lithium neodymium sulfide LiNdS₂ [No. 12] by r2SCAN meta-GGA (remark: 4f moments left out) => magnetic moment 0.00 μB per atom
LiCr(CO₃)₂ [No. 148] by r2SCAN meta-GGA => ΔEf -1.88 eV per atom
BiInO3 [Pnma] by HSE06 hybrid DFT => ΔEf -1.31 eV per atom
sodium strontium arsenide NaSrAs [No. 194] by HSE06 hybrid DFT => computed E_gap 1.29 eV
Ca2Au3Zn14 [R3m] by r2SCAN meta-GGA => cell volume per atom 16.3 Å³ per atom
Gd2S3-type Y₂O₃ [No. 62] by r2SCAN meta-GGA => cell volume per atom 12.8 Å³ per atom; vs lab value: Y2O3 (Ia-3): volume 15.07 Å³/atom (298 K, diffraction)
manganese iron cobalt phosphide MnFeCo₄P₂ [No. 129] by r2SCAN meta-GGA => maximum magnetic moment on an individual atom 3.49 Bohr magnetons, saturation magnetisation μ_0M_s 1.71 T, magnitude of the spin polarisation P at the Fermi energy 95 %, lowest energy among non-FM spin configurations, referenced to FM 107 meV per magnetic atom
cadmium manganese oxide CdMn₃O₄ [No. 121] by r2SCAN+U => magnetic moment 0.00 μB per atom
As₂Se₃ [No. 12] by r2SCAN+rVV10 => cell volume per atom 24.2 Å³ per atom; vs lab value: volume 23.13 Å³/atom (diffraction)
silver bromide AgBr [No. 156] by HSE06 hybrid DFT => computed smallest direct band-gap energy Eg,dir 0.40 eV, mass per unit volume 5.14 g/cm3, formation energy ΔEcp relative to the most competing phases 69 meV per atom; vs lab value: AgBr (Fm-3m): density 6.5 g/cm³ (298 K); AgBr (phase not stated): smallest direct gap 4.44 eV (4.2 K, exciton peak plus binding energy, optical absorption)
Np₃Ru₄In₅ intermetallic [No. 123] by DFT (PBE) => cell volume per atom 20.6 Å³ per atom
TaSBr3 [P-1] by r2SCAN+rVV10 => cell volume per atom 28.8 Å³ per atom
lithium titanium oxide LiTiO₂ [No. 88] by r2SCAN+U => mass per unit volume 3.79 g/cm3, formation energy ΔEcp relative to the most competing phases 20 meV per atom; vs lab value: LiTiO2 (Fm-3m): density 3.8 g/cm³ (powder, cubic, disordered Li and Ti)
I [No. 141] by DFT (PBE) => magnetic moment 0.00 μB per atom
MnF3 [I4/m] by r2SCAN+U => magnetic moment 1.00 μB per atom
V₄BeSiSb₂ [No. 140] by r2SCAN meta-GGA => magnetic moment 0.00 μB per atom